First-principles data

We ran DD-r2SCANH on orthorhombic vanadium pentoxide (space group Pmmn, no. 59) and found that its computed direct gap E_g,dir is 4.299 eV. In the lab, it shows a smallest direct gap of 2.3 eV (powder, diffuse reflectance). We ran HISS on Pd2Cu3In (space group P-62m) (on the lattice of Au2Cu3In) and found that its DOS near E_F (about ±0.2 eV) is 0.264 states/eV per atom. We ran PBEsol on RbLiPtF6 (space group P312, no. 149) and found that its computed bandgap is 2.78 eV. When B3Al4P3As4 (space group R3m, no. 160) is calculated with PET-OMAD-S (machine-learned potential), the elastic constant C44 is 46.00 GPa, the polycrystalline Poisson's ratio ν (Hill average) is 0.265, the empirical Vickers hardness estimate is 7.612 GPa, the v_L (polycrystal) is 6.665 km s⁻¹, the polycrystalline shear wave velocity is 3.767 km s⁻¹ and the θ_D from elastic constants is 477.8 K. When Na2LaBiTeS3 (space group Pm, no. 6) (ε = +1% along [001], all other strain components zero) is calculated with r²SCAN, the ε_s is 27.3. We ran r²SCAN on Mg3TlN (space group Pm-3m, no. 221) and found that its K_0 is 78 GPa. We ran r²SCAN on BaCaO2 (space group P6_3/mmc, no. 194) and found that its volumetric mass density is 5.136 g/cm3, its nearest-neighbor distance averaged over all atoms is 2.518 angstrom, its lattice parameter along the a axis is 3.586 angstrom, its lattice parameter c is 12.16 angstrom and its mean distance between the oxygen site and the 6 closest atoms is 2.573 angstrom. When Cs2KAu3Br6 (space group C2/m, no. 12) is calculated with r²SCAN (remark: doubtful), the directionally averaged hole effective mass (harmonic mean) is 2.143 mₑ. We ran LDA on SnTe3 (space group P4/mmm) (remark: doubtful: the k-mesh, or the interpolation on it, may be too coarse) and found that its DOS near E_F (about ±0.2 eV) is 0.485 states/eV per atom and its Fermi velocity averaged over the Fermi surface is 9.980 10⁵ m/s. When ZrAu5Sb (space group P4/mmm, no. 123) is calculated with PET-MAD-S 1.6 (machine-learned potential), the E_form is -0.13 eV/atom. When FrCsAgAlCl6 (space group F-43m, no. 216) is calculated with HSE06+BSE, the E_B of the lowest-lying direct exciton is 0.839 eV and the index of refraction at 589 nm (excitons included) is 1.915. When sphalerite zinc telluride (-0.8% uniaxial deformation along [111]) is calculated with bond-order (force field), the total energy per atom referenced to zero strain is 0.384 meV per atom and the uniaxial stress (tension positive) is -0.561 GPa. When GaAl2PAs2 (space group Immm, no. 71) is calculated with PET-OMat-S (machine-learned potential), the E_form is -0.16 eV/atom. We ran r²SCAN on LaSbO4 (space group C2/c) and found that its m_e* is 0.49 mₑ. We ran HSE06 on GaAl5As6 (space group C222) (on the lattice of GaAl5P6) and found that its computed direct gap E_g,dir is 1.915 eV. When ZnAlBO4 (space group I-4, no. 82) (biaxially strained by -0.8% in the (001) plane) is calculated with vdW-DF3-opt1, the volume is 10.1 Å³/atom.